Simulation summary

We ran PBEsol on orthorhombic TiW₄ [Fmmm, orthorhombic] and found that its mean atomic volume is 16 Å³ per atom.
We ran PBE on NaCl-type LuS and found that its mean atomic volume is 20 Å³ per atom. Experiment gives it a volume of 18.82 Å³/atom (diffraction).
We ran PET-MAD-S 1.6 (machine-learned potential) on monoclinic Si₇GeC₃Sn₃ [Cm, monoclinic] and found that its mean atomic volume is 18 Å³ per atom.
We ran r2SCAN on orthorhombic MgZnSiO₄ [Imma, orthorhombic] and found that its mean atomic volume is 10 Å³ per atom.
We ran PET-MAD-S 1.6 (machine-learned potential) on CdHgMg2Se4 [Pmm2] and found that its mean atomic volume is 28 Å³ per atom.
We ran AM05 on Si4GeSn3 [Pm] and found that its mean atomic volume is 26 Å³ per atom.
We ran PBEsol on tetragonal MgHfAs₂ [I-42d, tetragonal] and found that its mean atomic volume is 27 Å³ per atom.
We ran PBE on tetragonal Fe₄Mn₂CoPt [P4/mmm, tetragonal] and found that its mean atomic volume is 12 Å³ per atom.
We ran SCAN on InGa2Al3P5N [Cm] and found that its mean atomic volume is 19 Å³ per atom.
When γ-AgI is calculated with PBE, the mean atomic volume is 36 Å³ per atom. Measurements on it find a volume of 34.31 Å³/atom (diffraction).
When tetragonal Cs₅Sr₂Sb₃ [I4/mmm, tetragonal] is calculated with SevenNet-l3i5 (machine-learned potential), the mean atomic volume is 51 Å³ per atom.
When HfVTe4 [P2/m] is calculated with PBE+D3(BJ), the mean atomic volume is 26 Å³ per atom.